Calculated properties

Task: estimate the r2SCAN+rVV10 result for orthorhombic InO4W(010) surface (Cmmm) (14.1 Å slab).
Answer: density of states within about 0.2 eV of the Fermi level 0.471 states/eV per atom

Q: What does r²SCAN give for the point defect Ba_{i}^0 in tetragonal Ba3O9Sn2Ta (P4/mmm) (30 atoms per supercell, pure elements as reference)?
A: The defect formation energy is 10.87 eV.

Task: estimate the PET-MAD-S 1.6 (machine-learned potential) result for monoclinic Cu3Pd2Y2 (C2/m).
Answer: lowest optical phonon at the zone centre (negative if imaginary) 68.34 cm⁻¹

Task: estimate the PBEsol result for the point defect S_{O} (site 1 of 4) in monoclinic MgNiO7P2 (C2) (substituted fraction x = 1/21).
Answer: net spin moment of the cell 6 μB and largest spin moment on one atom 1.631 μB

Task: estimate the PBEsol result for the point defect Mn_{Hf} (14-fold site) in orthorhombic CGaHf3 (Cmcm) (8.33% Mn doping) (remark: doubtful).
Answer: density of states within about 0.4 eV of the Fermi level 0.626 states/eV per atom, net spin moment of the cell 2.297 μB and largest spin moment on one atom 2.376 μB

Q: What does rVV10 give for triclinic Al2Cu4In2S6SeTe (P1)?
A: The hole mass (harmonic mean over directions) is 0.408 m_e.

Task: estimate the PET-OMat-S (machine-learned potential) result for rhombohedral Cr3Ge2V3 (R32) (remark: without LO-TO splitting).
Answer: top optical phonon 302 cm-1

Q: What does TASK give for In substituting for Cu in Cu2O (Pn-3m) (1 in 32)?
A: The computed widest gap near the Fermi level is 1.005 eV and the computed gap between filled and empty levels is 1.005 eV.
As measured, undoped Cu2O (Pn-3m) has a band gap of 2.17 eV (300 K, direct).

Q: What does HSE06 give for a (010) film of Y2Ni2Sn (about 11 Å thick, with Au for the outermost Ni)?
A: The computed band gap is 0.00 eV.

Task: estimate the r²SCAN result for the point defect V_{Cu}^0 in hexagonal CaCuSb (P6_3/mmc) (24 atoms per supercell, pure elements as reference).
Answer: defect formation energy 0.13 eV

Q: What does PET-OMat-S (machine-learned potential) give for the (11-20) surface of Nb4AuAlC2 (P-6m2) (6.2 Å film) (remark: doubtful: the cells may differ in a second way, such as a distortion that only some of them made, so their differences needn't come from the stated change)?
A: The surface energy is 2.24 J/m2.

Q: What does N12 give for Ca2ZnCu11Ge4 (I4/mmm) (remark: doubtful: it includes the strain energy of another functional's geometry)?
A: The energy of formation is -0.19 eV/atom.

Task: estimate the r²SCAN result for the (111) surface of Cu3Si (Pm-3m) (4.2 Å film).
Answer: surface energy 1.17 J/m2

Task: estimate the HSE06 result for orthorhombic AsCaLi(001) surface (Pnma) (7.8 Å slab).
Answer: mean distance to the nearest neighbour 2.647 Å, distance between the film's outermost nuclei 6.632 Å and shortest distance between two atoms 2.488 Å

Task: estimate the r2SCAN+SOC result for cubic H6OsSr2(110) surface (Fm-3m) (10.7 Å slab).
Answer: electron affinity 1.73 eV

Q: What does PBEsol give for the point defect O_{C} (site 1 of 3) in trigonal C3Hf5N3Ti (P3m1) (substituted fraction x = 1/9)?
A: The substitution energy is -3.79 eV.

Q: What does PBEsol give for the point defect V_{Cd}^0 (site 2 of 4) in monoclinic Cd4MgSeTe4 (Cm) (30 atoms per supercell, pure elements as reference) (remark: doubtful)?
A: The defect formation energy is 2.75 eV.

Q: What does TM give for monoclinic I2PSbSr4 (P2/m)?
A: The computed band gap is 1.01 eV.

Q: What does r²SCAN give for the point defect Co_{Ca} in cubic monocalcium silicate perovskite (substituted fraction x = 1/7) (remark: doubtful: the cell's symmetry or starting geometry may have kept it from a lower structure)?
A: The substitution energy is 6.74 eV.

Q: What does HSE06 give for the point defect As_{Bi} in orthorhombic Bi2OS2 (Ibam) (substituted fraction x = 1/12) (remark: doubtful: the cells may differ in a second way, such as a distortion that only some of them made, so their differences needn't come from the stated change)?
A: The computed widest gap near the Fermi level is 2.361 eV and the computed gap between filled and empty levels is 2.361 eV.
In the lab, Bi2OS2 (P4/nmm) shows an optical gap of 0.99 eV (from a Tauc plot that assumes a direct transition, at an unstated temperature, by diffuse reflectance, on a powder).

Q: What does HSE06 give for the point defect In_{Al} in monoclinic AlO4W (C2/m) (substituted fraction x = 1/8) (remark: doubtful: the cells may differ in a second way, such as a distortion that only some of them made, so their differences needn't come from the stated change)?
A: The computed widest gap near the Fermi level is 2.224 eV and the computed gap between filled and empty levels is 2.224 eV.

Q: What does r²SCAN give for monoclinic CsMg2NaSb2 (C2/m)?
A: The lattice constant a is 8.532 Å, the lattice constant b is 4.927 Å, the lattice constant c is 9.290 Å, the density is 3.810 g/cm³, the mean distance to the nearest neighbour is 3.122 Å and the mean distance from Mg to its 7 nearest neighbours is 3.009 Å.

Task: estimate the r2SCAN+D3(BJ)-ATM result for trigonal F6Hg2Nb (P-31m).
Answer: density of states within about 0.2 eV of the Fermi level 0.065 states/eV per atom

Task: estimate the PBEsol result for Ge substituting for Ti in L12 TiCo3 (Pm-3m) (1 in 8) (remark: doubtful: two programs disagree under PBEsol).
Answer: net spin moment of the cell 5.043 μB

Q: What does LDA give for hexagonal C3SiV4 (P6_3/mmc)?
A: The density of states within about 0.4 eV of the Fermi level is 0.633 states/eV per atom.

Q: What does r²SCAN give for the point defect V_{C}^0 in hexagonal C2MnY (P6_3/mmc) (periodic cell with 32 atoms) (remark: doubtful)?
A: The net spin moment of the cell is 22.86 μB.

Q: What does r²SCAN give for the point defect V_{Y}^0 in rhombohedral N3WY (R3c) (40 atoms per supercell, pure elements as reference)?
A: The defect formation energy is 10.12 eV.

Q: What does PET-MAD-S 1.6 (machine-learned potential) give for tetragonal Cu2HfSi2 (I4/mmm) (remark: without LO-TO splitting)?
A: The top optical phonon is 554 cm-1.

Task: estimate the HSE06 result for trigonal Br6CsSbSr (P312).
Answer: computed smallest direct gap 3.941 eV

Q: What does PBEsol give for tetragonal CoNi6Zr (P4/mmm)?
A: The density of states within about 0.4 eV of the Fermi level is 1.108 states/eV per atom, the spin polarisation near the Fermi level is -56.18 %, the largest spin moment on one atom is 1.864 μB, the magnetocrystalline anisotropy (positive for an easy axis) is -0.053 meV/atom, the magnetocrystalline anisotropy per volume (positive for an easy axis) is -0.742 MJ/m³ and the orbital moment of the most magnetic element is 0.129 μB.

Task: estimate the PBEsol result for AuBiO2 (P21/m).
Answer: energy of formation -0.77 eV/atom

Q: What does r²SCAN give for monoclinic Co8Ti (C2/m) (remark: doubtful)?
A: The volume is 11.3 Å³/atom.